Calculated properties

[PBE] AlCaCsF₆ [F4̄3m, no. 216]: calculated band gap = 7.2 eV
[r2SCAN] AsCoFSr [P4/nmm, no. 129] (remark: the magnetic order is undecided): largest atomic moment = 0.64 μB, magnetisation = 0.10 T, size of the spin polarisation at Fermi level = 35 %, lead of parallel spins over the best other order = 0.0 meV per magnetic atom
[r2SCAN] Li2AgAl [F-43m]: calculated band gap = 0.0 eV
[HSE06+D3] YI3 [P63/mmc]: volume = 45 Å³/atom; vs measured: YI3 (R-3): volume = 42.23 Å³/atom (293 K, diffraction)
[r2SCAN+U] K₄O₁₁Ta₂Ti₂ [Cm, no. 8]: net moment = 0.0 μB/atom
[r2SCAN] CsKLaNbO₅ [P4/nmm, no. 129]: volume = 18 Å³/atom
[r2SCANh] Cu₂O₄Pb [I4₁/a, no. 88]: volume = 11 Å³/atom
[r2SCAN] CsH₃Mg [R3̄m, no. 166]: energy of formation = -0.3 eV/atom